DFT results

When stannite Cu$_2$CdSnTe$_4$ (+2.4% biaxial strain in (110), no Poisson relaxation) is calculated with MACE-MPA-0 (machine-learned potential), the E(ε) − E(0) is 10.21 meV per atom and the average in-plane stress (tensile positive) is 2.067 GPa.
When ordered Ta$_{0.4}$Nb$_{0.6}$ in I4/mmm, No. 139 is calculated with HSEsol (remark: without LO-TO splitting), the highest optical phonon frequency at Γ is 208 cm⁻¹.
When La$_3$YSc$_2$O$_6$ in C2/m, No. 12 is calculated with r2SCAN, the shortest Y–neighbor distance in the first coordination shell is 2.141 angstrom and the distance from Y to its farthest first-shell neighbor is 2.141 angstrom.
When TaSi$_7$C$_8$ in P3m1, No. 156 is calculated with LDA, the electronic density of states near the Fermi level (within about 0.4 eV) is 0.119 states/eV per atom.
When Li$_3$TaS$_3$Te in R3m, No. 160 is calculated with r2SCAN (remark: doubtful), the electron effective mass m* is 1.79 m0.
When Zr$_3$AlN in Cmcm, No. 63 (+3% uniaxial deformation along [010]) is calculated with r2SCAN+rVV10, the calculated E$_g$ is 0.00 eV.
We ran r2SCAN on Sc$_2$In$_3$Al$_2$N$_7$ in I4mm, No. 107 and found that its crystallographic density D$_x$ is 6.181 g/cc, its average distance from each atom to its closest neighbor is 2.149 angstrom, its lattice parameter a is 3.175 angstrom, its cell length c is 31.25 angstrom and its average distance from the Al site to its 6 nearest neighbors is 2.204 angstrom.
When Cs$_3$Cl$_2$Br in P$\bar{6}$m2, No. 187 is calculated with PBEsol, the B$_0$ is 14 GPa.
We ran r2SCAN on Sr$_2$LiAgIn$_4$Pb$_2$ in Amm2, No. 38 and found that its electronic density of states near the Fermi level (within about 0.2 eV) is 0.176 states/eV per atom.
When YCuSn$_2$S$_4$ in P2/m, No. 10 is calculated with SevenNet-l3i5 (machine-learned potential), the lowest zone-centre optic mode frequency (negative when imaginary) is -101.5 cm⁻¹.
We ran PBEsol on MgV$_2$S$_4$ in Fd$\bar{3}$m, No. 227 and found that its atomic volume is 18.5 Å^3/atom.
When P3-type NaVS$_2$ (-2% uniaxial deformation along [11$\bar{2}$0]) is calculated with PBEsol (remark: not the ground state), the cell length c is 19.88 angstrom, the crystallographic density D$_x$ is 3.256 g/cc, the average distance from each atom to its closest neighbor is 2.515 angstrom, the shortest S–neighbor distance in the first coordination shell is 2.416 angstrom, the distance from S to its farthest first-shell neighbor is 2.435 angstrom and the average transverse strain is 0.920 %. Measurements on unstrained NaVS2 (R3m) find a = 3.346, c = 21.02 Å (diffraction).
We ran r2SCAN+D3(BJ) on C$_{12}$H$_{12}$N$_2$S$_2$ in P$\bar{1}$, No. 2 (at 3 GPa) and found that its hole effective mass (harmonic mean over directions) is 1.468 m0.
We ran LDA on Ti3CoPt2Si3 in P3m1 (remark: doubtful: the average over energy may be far from the value at the Fermi level itself, and can even change the other way) and found that its electronic density of states near the Fermi level (within about 0.2 eV) is 0.557 states/eV per atom.
We ran AM05 on ordered Ga$_{0.5}$Al$_{0.5}$N in Cm, No. 8 (+1.5% biaxial strain in (100), no Poisson relaxation) and found that its calculated E$_g$ is 2.72 eV.
We ran r2SCAN-L on NbSnS$_2$Se$_2$ in C2/m, No. 12 ([010]–[001] shear strain: +3%) and found that its calculated E$_g$ is 0.00 eV.
We ran r2SCAN on cobalt digermanide in C2/m, No. 12 (+3% equibiaxial strain in (001)) and found that its calculated E$_g$ is 0.00 eV. When unstrained CoGe2 (phase not stated) is measured, the band gap is 0 eV (metallic, no gap).
When Hg$_5$MgSe$_5$Te in Pmm2, No. 25 is calculated with PET-OMAD-S (machine-learned potential), the Hill-averaged shear modulus G$_H$ is 12.07 GPa, the Hill-averaged Young's modulus is 33.36 GPa, the Poisson's ratio (Hill) is 0.381, the longitudinal wave velocity of the polycrystalline aggregate is 2.937 km/s, the polycrystalline transverse sound velocity is 1.287 km/s and the Debye characteristic temperature from elastic data is 140.1 K.
We ran PBEsol on Hf$_3$Al in Pm$\bar{3}$n, No. 223 and found that its calculated E$_g$ is 0.00 eV.
We ran MEAM (force field) on TiNiAl$_4$ in P$\bar{1}$, No. 2 and found that its atomic volume is 15.3 Å^3/atom.
We ran optB88-vdW on YRu$_3$Si$_2$ in P6/mmm, No. 191 (+2% equibiaxial strain in (10$\bar{1}$0)) and found that its electronic density of states near the Fermi level (within about 0.2 eV) is 0.982 states/eV per atom.
We ran LDA on InSbS$_2$ in C2/m, No. 12 (remark: doubtful: the gap is so narrow that the bands may be crossed or inverted) and found that its calculated E$_g$ is 0.03 eV.
We ran HSE06+D3 on C$_{13}$H$_{16}$Ru in P2$_1$2$_1$2$_1$, No. 19 (at 4 GPa) and found that its atomic volume is 7.2 Å^3/atom. In the lab, C13H16Ru (P212121) at ambient pressure shows a volume of 8.90 Å³/atom (150 K, diffraction).
When GaBi$_4$Se$_7$ in P$\bar{3}$m1, No. 164 is calculated with GFN1-xTB (tight binding), the Hill-averaged shear modulus G$_H$ is 15.01 GPa, the Hill-averaged Young's modulus is 40.79 GPa, the C$_{11}$ is 79.51 GPa, the C$_{12}$ is 35.18 GPa, the C$_{13}$ is 38.72 GPa and the C$_{33}$ is 55.32 GPa.
We ran PBEsol on MgZnPbTiO$_6$ in R3, No. 146 and found that its calculated E$_g$ is 1.71 eV.
When Y$_3$Ru$_4$Sb in R$\bar{3}$m, No. 166 is calculated with PBEsol, the electronic density of states near the Fermi level (within about 0.2 eV) is 0.514 states/eV per atom.
When RbSnTe2 in I4/mcm (on the lattice of KSnTe2) is calculated with r2SCAN, the electronic density of states near the Fermi level (within about 0.2 eV) is 0.298 states/eV per atom.
We ran vdW-DF-cx on V3B2 in P4/mbm (+1.6% biaxial strain in the (001) plane, other dimensions held) and found that its electronic density of states near the Fermi level (within about 0.2 eV) is 0.404 states/eV per atom.
When NiAgCu$_6$ in P2/m, No. 10 (at 5 GPa) is calculated with HSE06, the electronic density of states near the Fermi level (within about 0.2 eV) is 0.233 states/eV per atom.
We ran PET-OMat-S (machine-learned potential) on SrGa$_2$Te$_4$ in Cccm, No. 66 and found that its atomic volume is 34.3 Å^3/atom. Measurements on it find a volume of 32.54 Å³/atom (diffraction).
We ran PET-OMat-S (machine-learned potential) on GaAl3P2As2 in Amm2 (-2.4% biaxial strain in the (010) plane, other dimensions held) and found that its E(ε) − E(0) is 14.62 meV per atom and its average in-plane stress (tensile positive) is -4.639 GPa.
When Be$_3$PbS$_4$ in P$\bar{4}$3m, No. 215 is calculated with PBEsol, the atomic volume is 18.5 Å^3/atom.